MS-B86bl predicts that MgInCu4 in F-43m has a density of states within about 0.2 eV of the Fermi level of 0.452 states/eV per atom. LDA gives CsKMg2SbAs in Imm2 a mean electron mass of 0.14 m_e. GGA-PBEsol gives Ti2Cr2C3 in C2/m a lowest optical phonon at the zone centre (negative if imaginary) of 217.3 cm⁻¹. LDA gives RhPt2Zn in Cmmm a lowest optical phonon at the zone centre (negative if imaginary) of 64.85 cm⁻¹. MACE-MPA-0 (machine-learned potential) predicts that KCsAl2Si2 in P4mm has an energy of formation of -0.07 eV/atom. r²SCAN gives Ba2Pd2SiGe5 in Amm2 a density of states within about 0.4 eV of the Fermi level of 0.342 states/eV per atom, a shear modulus (Hill average) of 41.15 GPa, a Young's modulus (Hill average) of 104.8 GPa, a highest zone-centre vibration of the computed cell of 269.0 cm⁻¹, an energy of mixing from BaPdSi3 and BaPdGe3 in the I4mm structure of 2.988 meV/atom and a Poisson's ratio (Hill average) of 0.273. PET-OMat-S (machine-learned potential) predicts that CuAl5 in P-3m1 (remark: without LO-TO splitting) has a top optical phonon of 322 cm-1. SevenNet-l3i5 (machine-learned potential) gives LaPdCuZn in R3m an energy of formation of -0.54 eV/atom. PET-MAD-S 1.6 (machine-learned potential) predicts that MgV2O6 in C2/m (remark: doubtful: the cells may differ in a second way, such as a distortion that only some of them made, so their differences needn't come from the stated change) has a volume of 13.2 Å³/atom. Experimentally, MgV2O6 (C2/m) has a volume of 11.28 Å³/atom (diffraction). GGA-PBEsol predicts that Cs2MoF5 in P4/mmm (remark: not the ground state) has a largest spin moment on one atom of 1.865 μB. r²SCAN+D3(BJ) predicts that beta-As2Te3 in R-3m (under biaxial strain of -1.6% in the (0001) plane) has an energy relative to the unstrained cell of 4.447 meV/atom and a mean in-plane stress, positive in tension of -1.627 GPa. PET-MAD-S 1.6+D3(BJ) (machine-learned potential) gives W4S7Se in Cm a volume of 18.4 Å³/atom. DD-RSH-CAM gives CaMg2N2O8 in P-3 a calculated band gap of 9.69 eV. r²SCAN gives CdO in Fm-3m a density of 8.184 g/cm³, a mean distance to the nearest neighbour of 2.353 Å, a lattice constant a of 4.706 Å and a mean distance from the Cd site to its 6 nearest neighbours of 2.353 Å. Measurements on CdO (Fm-3m) find a density of 8.15 g/cm³ (293 K, crystalline) and a = 4.7 Å. r²SCAN predicts that HfAlC2 in P4/mmm (remark: without LO-TO splitting) has a top optical phonon of 669 cm-1. HSE gives rock-salt PbSe in Fm-3m a calculated smallest direct gap of 0.788 eV. In experiments on it, the smallest direct gap is 0.29 eV (rocksalt, 300 K, direct).